Computed values

At the DFT (PBEsol) level, monoclinic HfTa2Mo3C6 (Pm) ([001], [010] shear strain component = +3.6%) shows a N(E) within ~0.4 eV of EF of 0.391 states/eV per atom, an energy difference ΔE with respect to the unstrained lattice of 8.522 meV atom⁻¹ and a stress in shear of 7.144 GPa. According to RPBE, diamond-cubic Ge (Fd-3m) (remark: without LO-TO splitting) has a maximum zone-center phonon frequency (no LO-TO splitting) of 267 cm⁻¹. Measurements on it find a highest zone-centre phonon of 300.6 cm⁻¹ (diamond, Raman). According to DFT (PBEsol), MgLaYO4 (I4mm) (at 4 GPa) has a cell volume per atom of 12.3 Å3/atom. At the DFT (PBEsol) level, a sheet of CrCl3 (strained +1% along both in-plane axes) (remark: without LO-TO splitting) shows a maximum zone-center phonon frequency (no LO-TO splitting) of 375 cm⁻¹. According to r2SCAN meta-GGA, Cd4SSe2Te (P3m1) (+0.5% biaxial strain in the (0001) plane) has a strain perpendicular to the (0001) plane of -0.443 %. At the HSE06@PBE level, trigonal Mo2Se3Te (P3m1) shows a calculated VBM–CBM gap of 1.00 eV. Experimentally, Mo2Se3Te (alloy, P63/mmc) has an optical gap of 1.42 eV (1 layer, photoluminescence peak). According to DFT-LDA, GeSi2N4 (Pm) (at 1.5 GPa) (remark: doubtful) has an electron effective mass of 0.56 m₀. At the DFT (PBE) level, tetragonal LaNi2Si2 (I4/mmm) shows a cell volume per atom of 16.6 Å3/atom. At the MACE-MPA-0 (machine-learned potential) level, a sheet of HfSTe (+0.5% biaxial strain in its plane) shows an energy difference ΔE with respect to the unstrained lattice of 0.402 meV atom⁻¹ and a mean in-plane 2D stress (positive = tensile) of 0.301 N/m. According to revTPSS, monoclinic Ti4GeSi7 (C2) has a N(E) within ~0.4 eV of EF of 0.344 states/eV per atom. At the DFT (PBEsol) level, wurtzite GaP shows a cell volume per atom of 20.1 Å3/atom. As measured, GaP (F-43m) has a volume of 20.24 Å³/atom (diffraction). At the PET-OMat-S (machine-learned potential) level, orthorhombic GeSb2SeTe3 (Imm2) (remark: without LO-TO splitting) shows a maximum zone-center phonon frequency (no LO-TO splitting) of 210 cm⁻¹. According to DFT (PBE), ScAlN2 (P4/mmm) (-2% biaxial strain in the (110) plane) has a lowest zone-center optical phonon frequency (negative if imaginary) of -50.77 cm⁻¹. At the DFT (PBEsol) level, rhombohedral InGaAl2O6 (R3) shows an elastic tensor component C33 of 321.1 GPa, an elastic tensor component C44 of 98.31 GPa, a ν_VRH of 0.275, a speed of sound (longitudinal, polycrystalline) of 7.834 km/s, an aggregate shear-wave velocity VS of 4.363 km/s and a Debye temperature from elastic constants of 678.0 K. According to r2SCAN+D4, monoclinic Mg5Zn2O7 (C2/m) (ε = +4.5% along [010], all other strain components zero) has an ε∞ (isotropic average) of 3.482 and a long-wavelength index of refraction (isotropic average) of 1.866. At the HSE06+D4 level, Zn2Cl3Br (P-6m2) shows a calculated minimum direct band gap of 2.322 eV. At the LAK level, a sheet of MoS2 (strained +1.5% along both in-plane axes) shows an ionization potential (IP) of 6.10 eV. According to DFT (PBEsol), hexagonal WVS2Te2 (P-6m2) (cell parameters taken from WMoS2Te2) has a N(E) within ~0.2 eV of EF of 0.416 states/eV per atom, a DOS spin polarization near EF of -33.25 % and a maximum site-projected spin moment of 0.699 Bohr magnetons. At the DFT (PBEsol) level, NiAs-type AuSn shows a lowest zone-center optical phonon frequency (negative if imaginary) of 53.39 cm⁻¹. According to DFT (PBEsol), orthorhombic CaPbZr2S6 (Pmm2) has a cell volume per atom of 25.0 Å3/atom. According to rigid-ion Morse (force field), GeSi3O8 (C2) has a cell volume per atom of 14.5 Å3/atom. At the DFT (PBE) level, monoclinic HfO2 (P21/c) (+1.6% uniaxial strain along [010]) shows a longest Hf bond length in the first coordination shell of 2.284 Å and an average lateral strain of -0.625 %. According to DFT (PBE), trigonal Lu2NAs (P3m1) has an electron effective mass of 0.27 m₀. According to DFT (PBEsol), orthorhombic Cd3In (Immm) (+1.6% uniaxial strain parallel to [100]) has a longest In bond length in the first coordination shell of 3.227 Å and an average lateral strain of -0.489 %.